Compound  Symmetry  System  observed  Theory  Result
hexagonal tungsten diselenide (WSe₂)  P-6m2  under biaxial strain of +3% in the (0001) plane, other dimensions fixed  unstrained WSe2 (2H, P63/mmc): smallest direct gap 1.78 eV (single crystal, 117 K, A exciton series limit, n = 2 to 5, thickness above 200 nm, exciton absorption series)  DFT-LDA  calculated direct gap E_g,dir 1.288 eV
monoclinic Mg₂Pb₅S₅Se₂  Cm  -3% strain along [010], no Poisson relaxation  -  GW (G₀W₀@PBEsol)  calculated direct gap E_g,dir 0.980 eV
orthorhombic MgZn₂Te₃  Imm2  -  -  HSEsol  calculated direct gap E_g,dir 2.458 eV
orthorhombic BaAl₂B₂O₇  Cmcm  -  BaAl2B2O7 (R32): optical gap 6.19 eV  r2SCAN meta-GGA  calculated direct gap E_g,dir 6.098 eV
orthorhombic RbTlAu₂I₄  I222  -  -  TPSS  calculated direct gap E_g,dir 2.995 eV
tetragonal SrZnBiF  P4/nmm  under biaxial strain of +1.5% in the (001) plane, other dimensions fixed  -  HSE06 hybrid DFT  calculated direct gap E_g,dir 0.374 eV; total energy per atom referenced to zero strain 3.723 meV/atom; average of the two in-plane principal stresses (tension taken as positive) 1.720 GPa
trigonal InAl₃AsSb₃  P3m1  -  -  DFT-LDA  calculated direct gap E_g,dir 0.163 eV
In6PAs5  C222  +3% biaxial strain in the (100) plane  -  HSE06 hybrid DFT  calculated direct gap E_g,dir 0.162 eV
triclinic C₅H₁₃N₃O₃  P-1  (001) in-plane biaxial strain of +1%  -  r2SCAN0  calculated direct gap E_g,dir 6.824 eV
cubic BeHg₃S₄  P-43m  under biaxial strain of +2.4% in the (001) plane, other dimensions fixed  -  AM05  calculated direct gap E_g,dir 0.442 eV
scheelite-type zirconium germanate  -  -  -  vdW-DF  calculated direct gap E_g,dir 4.146 eV
cubic calcium hydride (CaH₂)  Fm-3m  -  -  B3PW91  calculated direct gap E_g,dir 4.509 eV; median energy of optical transitions 8.116 eV